Simulation summary

Q: What does PBEsol give for rhombohedral KLi₂As (space group No. 160) (at the lattice parameters of KLi₂P)?
A: The theoretical smallest direct gap is 0.226 eV.

Q: What does vdW-DF-C09 give for monoclinic HfZrS₄ (space group No. 10) (under biaxial strain of -2.4% in the (001) plane, other dimensions fixed)?
A: The theoretical smallest direct gap is 0.826 eV.

Measurements on unstrained ZnO (wurtzite, P63mc) find a band gap of 3.37 eV (bulk).
Task: estimate the r2SCAN+D4 result for wurtzite ZnO (-1.2% (101̄0) biaxial strain).
Answer: theoretical smallest direct gap 1.235 eV

Task: estimate the HSE06 result for TlHHfF6 (space group P1).
Answer: theoretical smallest direct gap 7.062 eV

Task: estimate the mBJ result for trigonal CsPbGaCl₆ (space group No. 149) (at the lattice parameters of CsPbInCl₆).
Answer: theoretical smallest direct gap 4.936 eV

Task: estimate the GW (G0W0 from r2SCAN) result for trigonal WMo₃SSe₇ (space group No. 156) (at 3 GPa).
Answer: theoretical smallest direct gap 1.412 eV

Q: What does revTPSS give for monoclinic MgP₄ (space group No. 14) (at 10 GPa)?
A: The theoretical smallest direct gap is 0.349 eV.

Task: estimate the HSE06 result for cubic NaSrCdBi (space group No. 216) (remark: doubtful: the gap is so narrow that the bands may be crossed or inverted).
Answer: theoretical smallest direct gap 0.101 eV

Task: estimate the HSE06 result for hexagonal RbKNaP (space group No. 186).
Answer: theoretical smallest direct gap 0.875 eV

Experimentally, In0.75Ga0.25P (P63mc) has a band gap of 1.6 eV (nanostructure, 10 K, photoluminescence assigned to band-to-band emission).
Task: estimate the HSE03 result for orthorhombic GaIn₃P₄ (space group No. 31).
Answer: theoretical smallest direct gap 1.494 eV

As measured, GaAl2N3 (alloy, P63mc) has a band gap of 4.87 eV (film, optical transmittance and reflectance).
Q: What does mTASK give for tetragonal GaAl₂N₃ (space group No. 119) (at 3 GPa)?
A: The theoretical smallest direct gap is 4.704 eV.

Q: What does HSE06 give for Ba2MgO3 (space group P-3m1)?
A: The theoretical smallest direct gap is 3.708 eV.

Task: estimate the DD-RSH-CAM result for rhombohedral CdZn₅S₆ (space group No. 160).
Answer: theoretical smallest direct gap 3.331 eV

Task: estimate the r²SCAN result for tetragonal AgBiOSe (space group No. 129).
Answer: theoretical smallest direct gap 0.950 eV

Experiment gives CdSe0.6Te0.4 (hexagonal, P63mc) a band gap of 1.55 eV (film, optical absorption).
Task: estimate the PBEsol result for Cd5Se3Te2 (space group R3m) (-0.75% uniaxial strain along [0001]) (remark: doubtful: the gap is so narrow that the bands may be crossed or inverted).
Answer: theoretical smallest direct gap 0.126 eV

Q: What does optB88-vdW give for trigonal ZrSn₂S₂Se₄ (space group No. 164)?
A: The theoretical smallest direct gap is 0.652 eV.

Q: What does HSE06 give for cubic NbOsAs (space group No. 216)?
A: The theoretical smallest direct gap is 2.250 eV and the directionally averaged hole effective mass (harmonic mean) is 0.464 m₀.

Q: What does HSE06 give for trigonal VAlC₂ (space group No. 156) (remark: doubtful: it relaxed to a cell whose proportions differ from the given one's by over 8%)?
A: The theoretical smallest direct gap is 0.658 eV.

Q: What does DD-r2SCANH give for orthorhombic MgZn₃Se₂Te₂ (space group No. 38)?
A: The theoretical smallest direct gap is 2.443 eV.

Q: What does DD-r2SCANH give for orthorhombic YLiSSe (space group No. 35)?
A: The theoretical smallest direct gap is 3.419 eV.

Task: estimate the PBEsol result for Ca6ZrSe8 (space group Fm-3m) (-1.5% biaxial strain in the (001) plane).
Answer: theoretical smallest direct gap 1.465 eV

As measured, ZnGeP2 (I-42d) has a smallest direct gap of 2.37 eV (chalcopyrite, 298 K).
Q: What does mBJ give for chalcopyrite ZnGeP₂ (space group No. 122)?
A: The theoretical smallest direct gap is 2.077 eV.

Q: What does HISS+SOC give for 2H-BaNiO3 (space group P63/mmc)?
A: The theoretical smallest direct gap is 3.995 eV.

Task: estimate the HSE06 result for cubic KLiRbIrH₆ (space group No. 216).
Answer: theoretical smallest direct gap 4.894 eV